Ti2TaAl3 (Cmmm)
functional: LDA
electronic DOS in a window of about ±0.2 eV centered on the Fermi energy: 0.687 states/eV per atom

In<sub>2</sub>Al<sub>2</sub>P<sub>3</sub>Sb (R3m), -1% biaxial strain in the (11-20) plane
functional: LDA
electronic DOS in a window of about ±0.2 eV centered on the Fermi energy: 0.072 states/eV per atom

TiO<sub>2</sub> (P6<sub>3</sub>/mmc)
functional: PBEsol
calculated direct gap E<sub>g</sub>,dir: 3.301 eV
expt.: TiO2 (anatase, I41/amd): smallest direct gap = 3.98 eV (experiment quoted from earlier work)

Zr<sub>2</sub>V<sub>2</sub>C<sub>3</sub> (C2/m)
functional: N12
electronic DOS in a window of about ±0.2 eV centered on the Fermi energy: 0.426 states/eV per atom

Nb<sub>5</sub>V<sub>2</sub> (I4/mmm), -2.4% biaxial strain in the (001) plane
functional: PBEsol
total energy per atom referenced to zero strain: 17.51 meV per atom
mean in-plane stress σ<sub>∥</sub> (positive = tensile): -6.925 GPa

CO<sub>2</sub> (R-3c)
functional: HSE06+D3
cell volume per atom: 15 Å³/atom
expt.: CO2 (Pa-3): volume = 14.82 Å³/atom (150 K, diffraction)

LiVOsSn (F-43m)
functional: r2SCAN
cell volume per atom: 15 Å³/atom

Mg<sub>7</sub>S<sub>2</sub>Se<sub>2</sub>Te<sub>3</sub> (R3m)
functional: PBEsol
cell volume per atom: 28 Å³/atom

La<sub>2</sub>Al<sub>4</sub>Si<sub>4</sub>ON (P4/mmm)
functional: MACE-MPA-0 (machine-learned potential)
remark: doubtful: it relaxed to a cell whose proportions differ from the given one's by over 8%
G<sub>H</sub>: 22.30 GPa
Young's modulus (Voigt–Reuss–Hill average): 63.03 GPa
single-crystal elastic constant C11: 140.7 GPa
single-crystal elastic constant C12: 78.45 GPa
single-crystal elastic constant C13: 107.7 GPa
single-crystal elastic constant C33: 317.9 GPa

double perovskite Sr<sub>2</sub>AlTaO<sub>6</sub>, +2% uniaxial strain along [110], other dimensions held
functional: AM05
calculated direct gap E<sub>g</sub>,dir: 3.538 eV

Cu<sub>4</sub>HF<sub>3</sub> (Pm-3m)
functional: RPA@r²SCAN
ΔE<sub>f</sub>: -0.6 eV atom⁻¹

UCo<sub>2</sub>Ni<sub>2</sub>Sn (Imm2), +2.4% biaxial strain in the (100) plane
functional: PBEsol
remark: doubtful: the average over energy may be far from the value at the Fermi level itself, and can even change the other way
electronic DOS in a window of about ±0.2 eV centered on the Fermi energy: 1.226 states/eV per atom

orthorhombic HgO, -0.8% biaxial strain in the (010) plane
functional: r²SCAN+D3(BJ)
electron effective mass m*: 1.02 m_e

BaCaCu8P4 (C2/m), +1.5% biaxial strain in the (100) plane
functional: HSE06
electronic DOS in a window of about ±0.4 eV centered on the Fermi energy: 0.232 states/eV per atom

CrPt<sub>5</sub>P (P4/mmm), spins alternating (100) planes
functional: PBEsol
electronic DOS in a window of about ±0.4 eV centered on the Fermi energy: 0.842 states/eV per atom
largest on-site spin moment: 2.734 μB
E − E(FM start): 126.8 meV per Cr atom

C<sub>16</sub>H<sub>22</sub>Br<sub>6</sub>F<sub>2</sub>N<sub>2</sub>Pb (P-1)
functional: LDA
remark: without LO-TO splitting
top zone-centre optical mode: 3105 1/cm

HfWMn<sub>4</sub> (F-43m)
functional: OFR2
remark: doubtful: the average over energy may be far from the value at the Fermi level itself, and can even change the other way
electronic DOS in a window of about ±0.2 eV centered on the Fermi energy: 1.556 states/eV per atom

Fe2Pt3Ni2 (Cm), -3% biaxial strain in the (010) plane, other dimensions held
functional: PBEsol
electronic DOS in a window of about ±0.2 eV centered on the Fermi energy: 1.013 states/eV per atom
near-E<sub>F</sub> spin polarization: -38.16 %
largest on-site spin moment: 2.803 μB
total energy per atom referenced to zero strain: 45.54 meV per atom
mean in-plane stress σ<sub>∥</sub> (positive = tensile): -19.34 GPa

WCr<sub>2</sub>PtP (P4/mmm)
functional: PBEsol
bulk elastic modulus: 155 GPa

Pb6SSeTe4 (Cm)
functional: r2SCAN
cell volume per atom: 33 Å³/atom

Mn4Fe2GeSi (P-4m2), -3.6% biaxial strain in the (001) plane, other dimensions held
functional: r2SCAN
remark: doubtful
magnetic moment per atom: 0.5 μB/atom

Ti<sub>2</sub>Pt<sub>3</sub>S<sub>4</sub>Se<sub>6</sub> (P3m1), at 8 GPa
functional: LDA
electronic DOS in a window of about ±0.4 eV centered on the Fermi energy: 0.399 states/eV per atom

MnFeCo<sub>4</sub>Ga<sub>2</sub> (P4/mmm)
functional: HSE06
magnetic moment per atom: 1.4 μB/atom

Au<sub>2</sub>TiF<sub>6</sub> (P-31m)
functional: PET-MAD-S 1.6+D3(BJ) (machine-learned potential)
remark: doubtful: the cell is unstable against strain in DFT
G<sub>H</sub>: 11.07 GPa
Young's modulus (Voigt–Reuss–Hill average): 31.82 GPa
single-crystal elastic constant C11: 89.55 GPa
single-crystal elastic constant C12: 60.47 GPa
single-crystal elastic constant C13: 83.14 GPa
single-crystal elastic constant C33: 226.8 GPa